Computed values

PBEsol gives Zn3AlPAs2 (P-6m2) a volume of 19.3 Å³/atom.

PBEsol gives Si5C3Ge2 (I-4m2) (+3% equibiaxial strain in (001)) a volume of 14.2 Å³/atom.

PBE gives strontium lanthanum aluminum oxide (SrLaAlO4) (I4mm) a volume of 13.0 Å³/atom.

r2SCAN gives TiGe2 (Immm) a volume of 16.0 Å³/atom. In the lab, TiGe2 (Fddd) shows a volume of 15.97 Å³/atom (diffraction).